compound & space group & case & theory & remark & result & observed \\
\hline
B2 MgLa & No. 221 & +1% uniaxial strain along [001] & PBE & - & electronic density of states near the Fermi level (within about 0.2 eV) 0.992 states/eV per atom; mean carrier speed at the Fermi energy 3.648 10⁵ m/s; elastic strain energy 0.393 meV/atom; uniaxial tensile stress (negative in compression) 0.316 GPa & - \\
CuAuSn & No. 139 & - & r2SCAN+rVV10 & - & electronic density of states near the Fermi level (within about 0.2 eV) 0.278 states/eV per atom & - \\
Cd2SnSSe2 & No. 107 & - & LAK & doubtful & electronic density of states near the Fermi level (within about 0.2 eV) 0.107 states/eV per atom & - \\
In2Cu & No. 164 & - & r2SCAN & - & electronic density of states near the Fermi level (within about 0.2 eV) 0.337 states/eV per atom & - \\
ordered MoAs0.5P0.5 & No. 187 & - & LDA & - & electronic density of states near the Fermi level (within about 0.2 eV) 0.417 states/eV per atom; mean carrier speed at the Fermi energy 5.882 10⁵ m/s & - \\
LaIn3 & No. 221 & - & r2SCAN & - & electronic density of states near the Fermi level (within about 0.2 eV) 0.457 states/eV per atom & - \\
HfBr2 & Fm-3m & - & LDA & - & electronic density of states near the Fermi level (within about 0.2 eV) 1.495 states/eV per atom; direction-averaged Drude plasma frequency 3.129 eV; direction-averaged ρλ 11.71 10⁻¹⁶ Ω m² & - \\
YGa2 & No. 191 & +2.4% biaxial strain in the (0001) plane & PBEsol & - & electronic density of states near the Fermi level (within about 0.2 eV) 0.492 states/eV per atom; mean carrier speed at the Fermi energy 5.871 10⁵ m/s; direction-averaged Drude plasma frequency 4.893 eV; intraband plasma energy for polarisation parallel to the basal plane 4.825 eV; bare c-axis plasma frequency ω_p,c 5.025 eV; direction-averaged ρλ 12.82 10⁻¹⁶ Ω m² & - \\
Li3In2 & No. 166 & - & PW91 & - & electronic density of states near the Fermi level (within about 0.2 eV) 0.222 states/eV per atom & - \\
WTaAl2 & P4/mmm & on the lattice of TiTaAl2 & PBE & - & electronic density of states near the Fermi level (within about 0.2 eV) 0.629 states/eV per atom; mean carrier speed at the Fermi energy 4.856 10⁵ m/s & - \\
hexagonal NbSi2 & - & - & PBE & - & electronic density of states near the Fermi level (within about 0.2 eV) 0.395 states/eV per atom & - \\
CaTl3 & No. 221 & - & LDA & - & electronic density of states near the Fermi level (within about 0.2 eV) 0.515 states/eV per atom; mean carrier speed at the Fermi energy 9.240 10⁵ m/s & - \\
rock-salt TiC & Fm-3m & +0.8% biaxial strain in the (110) plane & rVV10 & - & electronic density of states near the Fermi level (within about 0.2 eV) 0.153 states/eV per atom; mean carrier speed at the Fermi energy 5.527 10⁵ m/s; direction-averaged Drude plasma frequency 3.539 eV; direction-averaged ρλ 23.73 10⁻¹⁶ Ω m²; elastic strain energy 2.010 meV/atom; avg. in-plane stress (+ = tension) 4.065 GPa & - \\
PtNiSi4 & No. 166 & - & LDA (VWN) & - & electronic density of states near the Fermi level (within about 0.2 eV) 0.326 states/eV per atom & - \\
Hg2S & No. 224 & - & r2SCAN & doubtful & electronic density of states near the Fermi level (within about 0.2 eV) 0.701 states/eV per atom & - \\
Na & No. 12 & - & PBE & - & electronic density of states near the Fermi level (within about 0.2 eV) 0.470 states/eV per atom; mean carrier speed at the Fermi energy 10.06 10⁵ m/s; direction-averaged Drude plasma frequency 6.035 eV; direction-averaged ρλ 13.98 10⁻¹⁶ Ω m²; ΔE vs. BCC -2.07 meV/atom & Na (Im-3m): plasma energy = 5.7 eV (Drude fit to optical data) \\
HfNbSi2 & No. 166 & - & PBE & - & electronic density of states near the Fermi level (within about 0.2 eV) 0.575 states/eV per atom; mean carrier speed at the Fermi energy 3.922 10⁵ m/s & - \\
NaCl-type LuS & - & - & PBEsol & - & electronic density of states near the Fermi level (within about 0.2 eV) 0.404 states/eV per atom; mean carrier speed at the Fermi energy 9.639 10⁵ m/s; direction-averaged Drude plasma frequency 7.408 eV; direction-averaged ρλ 9.172 10⁻¹⁶ Ω m² & - \\
HfWNbC3 & No. 156 & - & PBEsol & - & electronic density of states near the Fermi level (within about 0.2 eV) 0.345 states/eV per atom; modulus of rigidity (Hill average) 207.0 GPa; polycrystalline Young's modulus (Hill) 510.2 GPa; single-crystal elastic constant C11 572.9 GPa; single-crystal elastic constant C12 155.3 GPa; single-crystal elastic constant C13 216.3 GPa & - \\
TiVCN & No. 156 & - & r2SCAN & - & electronic density of states near the Fermi level (within about 0.2 eV) 0.259 states/eV per atom; mean carrier speed at the Fermi energy 3.373 10⁵ m/s; modulus of rigidity (Hill average) 150.8 GPa; polycrystalline Young's modulus (Hill) 386.6 GPa; single-crystal elastic constant C11 561.9 GPa; single-crystal elastic constant C12 175.3 GPa & - \\
alpha-Ti & - & at 4.5 GPa & optB88-vdW & - & electronic density of states near the Fermi level (within about 0.2 eV) 1.055 states/eV per atom; direction-averaged Drude plasma frequency 4.010 eV; intraband plasma energy for polarisation parallel to the basal plane 3.962 eV; bare c-axis plasma frequency ω_p,c 4.104 eV; direction-averaged ρλ 11.27 10⁻¹⁶ Ω m²; ρλ perpendicular to the c-axis 12.36 10⁻¹⁶ Ω m² & Ti (P63/mmc) at ambient pressure: plasma energy = 2.52 eV (Drude fit by eye to infrared optical constants) \\
BaCd & Pm-3m & - & LDA & - & electronic density of states near the Fermi level (within about 0.2 eV) 0.708 states/eV per atom; mean carrier speed at the Fermi energy 6.338 10⁵ m/s & - \\
RuWN & P4/nmm & on the lattice of ZrWN & PBEsol & - & electronic density of states near the Fermi level (within about 0.2 eV) 0.925 states/eV per atom & - \\
TiTa2C3 & P-3m1 & - & PBEsol & - & electronic density of states near the Fermi level (within about 0.2 eV) 0.301 states/eV per atom; direction-averaged Drude plasma frequency 6.663 eV; intraband plasma energy for polarisation parallel to the basal plane 6.609 eV; bare c-axis plasma frequency ω_p,c 6.770 eV; direction-averaged ρλ 8.747 10⁻¹⁶ Ω m²; ρλ perpendicular to the c-axis 8.853 10⁻¹⁶ Ω m² & - \\
RhPtIr2 & P4/mmm & - & PBEsol & - & electronic density of states near the Fermi level (within about 0.2 eV) 1.194 states/eV per atom; mean carrier speed at the Fermi energy 4.275 10⁵ m/s & - \\
nickeline (NiAs) & P63/mmc & - & PBEsol & - & electronic density of states near the Fermi level (within about 0.2 eV) 0.565 states/eV per atom; mean carrier speed at the Fermi energy 5.377 10⁵ m/s; direction-averaged Drude plasma frequency 6.516 eV; intraband plasma energy for polarisation parallel to the basal plane 6.466 eV; bare c-axis plasma frequency ω_p,c 6.617 eV; direction-averaged ρλ 8.124 10⁻¹⁶ Ω m² & - \\
D022 TaAl3 & I4/mmm & at 9 GPa & r2SCAN & - & electronic density of states near the Fermi level (within about 0.2 eV) 0.122 states/eV per atom & - \\
Pt2Al3 & No. 164 & - & r2SCAN & - & electronic density of states near the Fermi level (within about 0.2 eV) 0.164 states/eV per atom; direction-averaged Drude plasma frequency 5.532 eV; intraband plasma energy for polarisation parallel to the basal plane 6.042 eV; bare c-axis plasma frequency ω_p,c 4.336 eV; direction-averaged ρλ 17.33 10⁻¹⁶ Ω m²; ρλ perpendicular to the c-axis 14.51 10⁻¹⁶ Ω m² & - \\
B2 CoGa & - & - & LDA & - & electronic density of states near the Fermi level (within about 0.2 eV) 0.599 states/eV per atom; mean carrier speed at the Fermi energy 2.853 10⁵ m/s & - \\
LiHg & No. 221 & on the lattice of LiPb & LDA & - & electronic density of states near the Fermi level (within about 0.2 eV) 0.363 states/eV per atom; mean carrier speed at the Fermi energy 10.61 10⁵ m/s & - \\
VAl3 & No. 139 & on the lattice of AgAl3 & r2SCAN & doubtful & electronic density of states near the Fermi level (within about 0.2 eV) 0.215 states/eV per atom & - \\
Y2C & No. 166 & at 3 GPa & PW91 & - & electronic density of states near the Fermi level (within about 0.2 eV) 0.920 states/eV per atom; mean carrier speed at the Fermi energy 2.257 10⁵ m/s & - \\